Calculations on full-Heusler SnMnNi2 with HSE06+D3 yield an average volume per atom of 13.3 Å3/atom. Experiment gives it a volume of 13.85 Å³/atom (diffraction).

Calculations on spherocobaltite (CoCO3) with PBE+U yield an average volume per atom of 9.8 Å3/atom. In experiments on CoCO3 (R-3c), the volume is 9.39 Å³/atom (diffraction).

Calculations on NaCl-type CeN with PBE0 yield an average volume per atom of 17.5 Å3/atom. Experimentally, it has a volume of 15.73 Å³/atom (diffraction).

Calculations on brucite Mg(OH)2 [P-3m1] with MACE-MPA-0 (a learned potential that was trained on PBE), at its own relaxed structure and not DFT's yield an average volume per atom of 8.4 Å3/atom. As measured, it has a volume of 8.20 Å³/atom (diffraction).